DFT results

## Ge2AlTaO6 [Pmm2]
DFT-r2SCAN results
conduction-band effective mass: 0.41 m_0

## La2Ge2Se [R-3m], +1.5% shear strain between [0001] and [11-20]
DFT-r2SCAN results
average nearest-neighbor distance: 2.883 Å
shortest La nearest-neighbour distance: 3.124 Å
longest center-to-vertex distance in the La coordination polyhedron: 3.369 Å

## cubic Li3Ga [Fm-3m], -3.6% biaxial strain in the (110) plane, other dimensions held
PET-OMat-S (machine-learned potential) results
remark: without LO-TO splitting
top zone-centre optical mode: 428 cm-1

## CsVS2 [C2/c], -3% uniaxial strain along [010]
DFT-r2SCAN results
remark: doubtful
softest optical mode frequency at q = 0 (negative if unstable): 45.00 cm-1

## LaIr3Zn2 [P6/mmm]
DFT-r2SCAN results
mean atomic volume: 17.4 A^3/atom

## D019 Fe3Sn
WC results
near-Fermi-level density of states (DOS, window half-width ≈ 0.2 eV): 0.658 states/eV per atom
DOS spin polarization near E_F: -2.85 %
maximum site-projected spin moment: 2.361 μB
expt.: ordered moment = 2.27 μB (single crystal, for Fe, 2 K, SQUID saturation magnetisation per Fe)

## triclinic Ga3Sb3Te4Se2 [P-1]
MACE-MPA-0 (machine-learned potential) results
remark: without LO-TO splitting
top zone-centre optical mode: 128 cm-1

## rhombohedral Hf2InC [R3m]
r2SCAN+rVV10 results
near-Fermi-level density of states (DOS, window half-width ≈ 0.2 eV): 0.218 states/eV per atom
Fermi velocity averaged over the Fermi surface: 6.748 10⁵ m/s